[hybrid DFT (HSE06)] C20H14O4 (P-1): computed direct band gap = 3.12 eV, computed E_g (with SOC) = 3.12 eV
[hybrid DFT (HSE06)] C8H8Br2CoN4 (I4_122): computed direct band gap = 3.63 eV
[DFT (r2SCAN)] BaCdB2O5 (C2): computed direct band gap = 3.74 eV
[DFT (r2SCAN)] K2BaCeF8 (I-4m2): computed direct band gap = 3.10 eV
[r2SCAN+rVV10] TbSeBr (Pmmn) (remark: 4f levels left out): computed direct band gap = 2.68 eV
[DFT (r2SCAN)] RbLi3Ta4O12 (Im-3): computed direct band gap = 3.52 eV, computed E_g (with SOC) = 3.34 eV
[hybrid DFT (HSE06)] Ga2V2O7 (C2/c): computed direct band gap = 2.46 eV
[hybrid DFT (HSE06)] CsTlPbF4 (I4mm): computed direct band gap = 4.04 eV, computed E_g (with SOC) = 3.63 eV, computed minimum direct band gap with spin-orbit coupling = 3.65 eV
[hybrid DFT (HSE06)] Ba3InSe4Cl (I4/mcm): computed direct band gap = 3.36 eV, computed E_g (with SOC) = 3.18 eV, computed minimum direct band gap with spin-orbit coupling = 3.29 eV
[hybrid DFT (HSE06)] ScVPt2Sn2 (Pmn2_1): computed direct band gap = 0.31 eV, computed E_g (with SOC) = 0.15 eV
[hybrid DFT (HSE06)] Cs2SrAs2O6 (R-3m): computed direct band gap = 5.06 eV, computed E_g (with SOC) = 5.06 eV
[hybrid DFT (HSE06)] TlHg2TcCl8 (P-1): computed direct band gap = 1.97 eV
[hybrid DFT (HSE06)] C16H23N3O5 (P1): computed direct band gap = 3.84 eV, computed E_g (with SOC) = 3.65 eV
[GW (G0W0 from r2SCAN)] BaNb2O3(PO4)2 (R-3c): computed direct band gap = 5.04 eV, quasiparticle weight at the valence band maximum = 0.77, quasiparticle weight at the conduction band minimum = 0.78, computed E_g (with SOC) = 5.01 eV, computed minimum direct band gap with spin-orbit coupling = 5.01 eV [lab value: BaNb2O3(PO4)2 (R-3m): band gap = 3.55 eV (powder, UV/Vis spectroscopy)]
[hybrid DFT (HSE06)] K2Co3V2O8(OH)2 (C2/m): computed direct band gap = 3.94 eV
[hybrid DFT (HSE06)] antifluorite potassium hexachloroplatinate: computed direct band gap = 3.07 eV, computed E_g (with SOC) = 2.95 eV, computed minimum direct band gap with spin-orbit coupling = 2.95 eV
[hybrid DFT (HSE06)] copper aluminum oxide (I-42d): computed direct band gap = 1.61 eV, computed E_g (with SOC) = 1.51 eV, computed minimum direct band gap with spin-orbit coupling = 1.57 eV
[hybrid DFT (HSE06)] CsRbY2S4 (P-6m2): computed direct band gap = 3.91 eV, computed E_g (with SOC) = 3.18 eV
[DFT (r2SCAN)] Bi2Cu2HfO4S2 (I4/mmm): computed direct band gap = 1.06 eV, computed E_g (with SOC) = 0.45 eV
[r2SCAN+rVV10] C17H14O5S (P-1): computed direct band gap = 3.12 eV
[DFT (r2SCAN)] calcite calcium carbonate (R-3c): computed direct band gap = 5.91 eV
[hybrid DFT (HSE06)] Li2MgW2O8 (P-1): computed direct band gap = 5.29 eV, computed E_g (with SOC) = 5.14 eV, computed minimum direct band gap with spin-orbit coupling = 5.26 eV
[hybrid DFT (HSE06)] K3Mo(PO4)2 (P-3m1): computed direct band gap = 3.86 eV
[hybrid DFT (HSE06)] RbBiPo2 (R-3m): computed direct band gap = 1.01 eV, computed E_g (with SOC) = 0.00 eV